First-principles data

GaAl₂N₃ [#44] was studied in DFT-PBEsol, where its calculated band gap equals 3.20 eV. In experiments on GaAl2N3 (alloy, P63mc), the band gap is 4.87 eV (film, optical transmittance and reflectance).

Within r2SCAN+SOC, ordered Cd₀.₅Zn₀.₅Te [#25] is found to have a calculated min. direct gap of 1.067 eV.